Task: estimate the DFT-PBEsol result for Ir9Mo (P-6m2, hexagonal).
Answer: mean density of states in a window of roughly ±0.2 eV centred on E_F 1.058 states/eV per atom

Q: What does GW (G0W0@PBE) give for MgGeN2 (R3m)?
A: The computed E_g is 1.22 eV.
In experiments on MgGeN2 (Pna21), the band gap is 4.28 eV (film, optical transmittance).

Task: estimate the DFT-r2SCAN result for ordered MoSe1.5Te0.5 (P-6m2, hexagonal) (P3m1 atomic arrangement with 15% mixed pairs) (remark: doubtful).
Answer: effective mass of electrons 0.77 m₀

Q: What does DFT-PBE give for L12 Pt3Sn (Pm-3m, cubic)?
A: The volume is 16.7 Å³ per atom.
Experimentally, it has a volume of 16.00 Å³/atom (diffraction).

Task: estimate the DFT-r2SCAN result for InAgPt6 (P4/mmm, tetragonal) ((110) biaxial strain, ε = +2%).
Answer: volume 16.3 Å³ per atom

Task: estimate the GFN1-xTB (tight binding) result for Ga3Al3P4As2 (Pmm2).
Answer: volume 22.1 Å³ per atom

Q: What does SevenNet-l3i5 (machine-learned potential) give for Sn2GeSi3N8 (Pm)?
A: The volume is 12.9 Å³ per atom.

Q: What does DFT-r2SCAN give for ordered In0.5Ga0.5Se (I222, orthorhombic) ((001) biaxial strain, ε = +1.5%)?
A: The longest Ga bond length in the first coordination shell is 3.469 Å and the ε_zz (z normal to the (001) plane) is -1.134 %.

Q: What does DFT-PBEsol give for L12 Co3Ti (Pm-3m, cubic) (remark: doubtful)?
A: The spin polarization ratio near the Fermi energy is -42.31 %.

Q: What does DFT (LDA) give for Cd2RbKO3 (R-3m, rhombohedral) (3 GPa)?
A: The volume is 20.9 Å³ per atom.

Task: estimate the DFT-PBE result for Bi2TlRbO4 (C2, monoclinic).
Answer: computed lowest direct bandgap 2.213 eV

Task: estimate the PET-MAD-S 1.6 (machine-learned potential) result for rutile SnO2 (P42/mnm, tetragonal) ((110) biaxial strain, ε = -2.4%) (remark: without LO-TO splitting).
Answer: ω_max(Γ) 819 cm⁻¹
In the lab, unstrained SnO2 (rutile, P42/mnm) shows a highest zone-centre phonon of 779.2 cm⁻¹ (powder, Raman).

Q: What does DFT-PBE give for a sheet of ZrSn2S6 (on the lattice of TiSn2S6)?
A: The mean NN distance is 2.560 Å, the geometric thickness (center to center of the outermost atoms) is 3.040 Å and the average distance from the Zr site to its 6 nearest neighbors is 2.573 Å.

Q: What does DFT (LDA) give for CdBe3Te4 (Cm)?
A: The directionally averaged hole effective mass (harmonic mean) is 0.349 m₀.

Task: estimate the DFT (LDA) result for ordered NaTa0.5Nb0.5O3 (R3, rhombohedral).
Answer: computed E_g 2.70 eV

Q: What does HSE06@PBE give for spinel Ga2CdO4 (Fd-3m, cubic) (uniaxial [110] strain of +2%, laterally clamped) (remark: doubtful: the k-points may have missed a band edge, or a crossing of bands)?
A: The computed E_g is 2.85 eV.
In the lab, unstrained Ga2CdO4 (Fd-3m) shows a band gap of 3.5 eV (powder, diffuse reflectance).

Q: What does PBE+D3(BJ) give for GaN (P-6m2, hexagonal)?
A: The mean density of states in a window of roughly ±0.2 eV centred on E_F is 0.271 states/eV per atom, the average Fermi velocity is 4.943 10⁵ m/s and the energy relative to wurtzite is 832.1 meV atom⁻¹.

Q: What does DFT-PBEsol give for LaPd2Si (R-3m)?
A: The D_calc is 8.020 g cm⁻³, the mean NN distance is 2.665 Å, the lattice parameter along the a axis is 4.226 Å, the c is 15.25 Å and the average distance from the Pd site to its 6 nearest neighbors is 2.628 Å.

Task: estimate the DFT-r2SCAN result for InGaP2 (P3m1).
Answer: enthalpy of formation -0.40 eV atom⁻¹

Task: estimate the DFT-PBEsol result for Al5Ag2Ni (Pmm2, orthorhombic) ((001) biaxial strain, ε = -1.2%).
Answer: mean density of states in a window of roughly ±0.2 eV centred on E_F 0.380 states/eV per atom, energy relative to the unstrained structure 1.394 meV atom⁻¹ and half-trace of the in-plane stress tensor (compression negative) -1.040 GPa

Q: What does DFT-r2SCAN give for ordered Sn0.75Ge0.25O2 (I-42m, tetragonal) (10 GPa)?
A: The volume is 10.3 Å³ per atom.

Q: What does DFT (LDA) give for TaSbI (P3m1, trigonal)?
A: The mean density of states in a window of roughly ±0.2 eV centred on E_F is 0.702 states/eV per atom and the average Fermi velocity is 4.252 10⁵ m/s.

Task: estimate the PBE+D3 result for chalcopyrite GaLiTe2.
Answer: computed E_g 1.67 eV
In experiments on it, the band gap is 2.41 eV (chalcopyrite, single crystal, 298 K).

Q: What does DFT-r2SCAN give for ordered CdS0.5Se0.5 (P3m1, trigonal) (lattice fixed to that of Hg2SSe)?
A: The B_0 is 49 GPa.